Calculated properties

When ordered Mg0.5Cd0.5Al0.5Ga1.5O4 [#160] is calculated with MACE-MPA-0 (machine-learned potential), the shear modulus (Hill average) is 65.67 GPa, the Young's modulus (Hill average) is 173.2 GPa, the elastic constant C11 is 271.9 GPa, the elastic constant C12 is 119.0 GPa, the elastic constant C13 is 92.46 GPa and the elastic constant C33 is 281.4 GPa. We ran LDA on TiTaSiGe [#25] (uniaxial [010] strain of +1%) and found that its density of states within about 0.2 eV of the Fermi level is 0.542 states/eV per atom. When NiAgRu2 [#99] is calculated with PBE, the resistivity times mean free path, ρλ (in the basal plane) is 5.505 10⁻¹⁶ Ω m² and the resistivity times mean free path, ρλ (along c) is 12.67 10⁻¹⁶ Ω m². When ordered Zr0.5Ti0.5Si2 [#22] (+0.8% equibiaxial strain in (001)) is calculated with LDA, the volume is 15.0 Å³/atom. When CoO [#119] is calculated with SevenNet-0 (machine-learned potential) (remark: doubtful), the volume is 12.1 Å³/atom. When CoO (Fm-3m) is measured, the volume is 9.68 Å³/atom (diffraction). We ran PBEsol on CsNaMnH6 [#216] and found that its volume is 15.8 Å³/atom. We ran SCAN on ordered Na0.5Li0.5Sn2As2 [#10] (-0.8% equibiaxial strain in (001)) and found that its density of states within about 0.2 eV of the Fermi level is 0.262 states/eV per atom. When Ni2PtPd [#139] is calculated with PET-OMat-S (machine-learned potential), the shear modulus (Hill average) is 76.14 GPa, the Young's modulus (Hill average) is 202.2 GPa, the elastic constant C11 is 272.8 GPa, the elastic constant C12 is 155.3 GPa, the elastic constant C13 is 165.8 GPa and the elastic constant C33 is 239.7 GPa.